[r2SCAN+rVV10] trigonal Si2Te3 in P-31m, No. 162: volume = 28.3 Å³/atom
[r2SCAN+U] orthorhombic TiTaO4 in Cmm2, No. 35: volume = 11.4 Å³/atom
[r²SCAN] rhombohedral BaGdO3 in R-3c, No. 167: volume = 16.7 Å³/atom
[r2SCAN+U] monoclinic SnMo(PO4)2 in C2/m, No. 12: volume = 13.3 Å³/atom
[r2SCAN+rVV10] příbramite (CuSbSe2) in Pnma: volume = 23.5 Å³/atom
[r²SCAN] Sr10(PO4)6S in P-3: volume = 14.7 Å³/atom; vs expt.: volume = 14.65 Å³/atom (diffraction)
[r²SCAN] 2H-AgGaO2 in P63/mmc: volume = 12.0 Å³/atom; vs expt.: AgGaO2 (Pna21): volume = 13.59 Å³/atom (293 K, diffraction)
[r²SCAN] orthorhombic SmAlO3: volume = 10.4 Å³/atom; vs expt.: volume = 10.46 Å³/atom (diffraction)
[r²SCAN] Sc3Hf5N8 in R-3m: volume = 11.5 Å³/atom
[r2SCAN+U] monoclinic LuWO4 in P2/c, No. 13: volume = 11.8 Å³/atom
[r²SCAN] fluorite-type RaF2: volume = 21.8 Å³/atom; vs expt.: volume = 21.52 Å³/atom (diffraction)
[r2SCAN+U] rhombohedral NaNiAsO4 in R-3, No. 148: volume = 13.4 Å³/atom
[r²SCAN] orthorhombic Sr2CeO4 in Pbam, No. 55: volume = 16.3 Å³/atom
[r²SCAN] monoclinic NaSH in P2_1/m, No. 11: volume = 17.0 Å³/atom
[r²SCAN] monoclinic La4RhO7 in C2/m, No. 12: volume = 15.5 Å³/atom
[r²SCAN] Mg15ZnO16 in P4/mmm: volume = 9.3 Å³/atom